First-principles data

rhombohedral MgPtO2 (R-3m, rhombohedral) by SevenNet-l3i5 (machine-learned potential) => stiffness matrix element C44 30.96 GPa, ν_VRH 0.344, polycrystalline P-wave velocity 4.752 km/s, transverse wave speed cT in a polycrystalline solid 2.319 km/s, Debye temperature from elastic constants 340.7 K
orthorhombic Co2Ru6Ho3B6 (Fmmm, orthorhombic) by PBE => unit-cell edge length a 5.326 Å, b lattice parameter 9.632 Å, c 17.04 Å
monoclinic Ru2W2GeSi7 (Pm, monoclinic) by r²SCAN => N(E) within ~0.4 eV of EF 0.209 states/eV per atom
NaLaTi2O6 (P4/mmm) by LDA (VWN) (remark: doubtful) => electron effective mass m* 0.61 m_e
tetragonal AlGaMgSe4 (I-4, tetragonal), at 4 GPa by LDA => V/N 22.3 Å^3/atom
monoclinic NaOH (P21/m), +2% biaxial strain in the (001) plane by PBEsol => electron effective mass m* 0.46 m_e
MgZn2O3 (Cmc21), Cmc21 order with 56% unlike pairs by PBE => calculated bandgap 1.50 eV [experiment: MgZn2O3 (alloy, P63mc): band gap 3.99 eV (film, optical transmission)]
trigonal Bi2Ag3SbSe6 (P-3m1, trigonal) by r²SCAN => calculated density 7.568 g/cc, average distance from each atom to its closest neighbor 2.883 Å, unit-cell edge length a 4.147 Å, c 19.70 Å, mean bond length between the Se site and its 6 nearest neighbours 2.904 Å